Simulation summary

Hf2SrBaO6 in Fm-3m
functional: PBE
one-third of the trace of the high-frequency dielectric tensor: 4.500
long-wavelength index of refraction (isotropic average): 2.121
ne − no: 0.000

NaLiSe in F-43m
functional: PBE
one-third of the trace of the high-frequency dielectric tensor: 4.070
long-wavelength index of refraction (isotropic average): 2.017
ne − no: 0.000

Sn2SiGeO8 in Immm
functional: LDA
one-third of the trace of the high-frequency dielectric tensor: 4.212

TiSiO4 in Cmmm
functional: r²SCAN+D3(BJ)-ATM
one-third of the trace of the high-frequency dielectric tensor: 5.147
long-wavelength index of refraction (isotropic average): 2.269

K4Se3S3 in P1
functional: PBEsol
remark: doubtful
one-third of the trace of the high-frequency dielectric tensor: 5.458
long-wavelength index of refraction (isotropic average): 2.336

BiOBr in Pnma
functional: r2SCAN
one-third of the trace of the high-frequency dielectric tensor: 5.745
long-wavelength index of refraction (isotropic average): 2.397
observed: BiOBr (layered BiOBr, P4/nmm): refractive index = 2.2 (nanostructure, at 1550 nm, in the basal plane, spectral ellipsometry)

MgSiO3 in R32
functional: PBE
one-third of the trace of the high-frequency dielectric tensor: 3.264
long-wavelength index of refraction (isotropic average): 1.806
ne − no: 0.011
observed: MgSiO3 (Pbca): electronic permittivity = 2.66 (along c, 60 K, polarised infrared reflectance); MgSiO3 (clinoenstatite): refractive index = 1.66 (at 589 nm, single listed index); MgSiO3 (enstatite, Pbca): size of the birefringence = 0.009 (single crystal, at 589 nm, natural mineral, gamma minus alpha)

rutile-type SiO2
functional: PBEsol
one-third of the trace of the high-frequency dielectric tensor: 3.466
long-wavelength index of refraction (isotropic average): 1.862
ne − no: 0.048
observed: refractive index = 1.799 (stishovite, at 589 nm, single value), size of the birefringence = 0.027 (stishovite, at 589 nm); SiO2 (amorphous): electronic permittivity = 2.13 (293 K, square of refractive index)

Ti2N2S in Cmc21
functional: PBE
one-third of the trace of the high-frequency dielectric tensor: 7.811

Ti3Pb2SrO9 in P4mm
functional: PBE
one-third of the trace of the high-frequency dielectric tensor: 5.984
long-wavelength index of refraction (isotropic average): 2.446

wurtzite GaP in P63mc
functional: PBE
remark: doubtful
one-third of the trace of the high-frequency dielectric tensor: 10.33
long-wavelength index of refraction (isotropic average): 3.215
observed: GaP (F-43m): electronic permittivity = 9.08, refractive index = 2.964 (at 10000 nm)

Sc2O3 in R-3c
functional: PBEsol
one-third of the trace of the high-frequency dielectric tensor: 4.827
long-wavelength index of refraction (isotropic average): 2.197
ne − no: -0.083
observed: Sc2O3 (Ia-3): electronic permittivity = 3.96 (square of refractive index), refractive index = 1.994 (at 589 nm)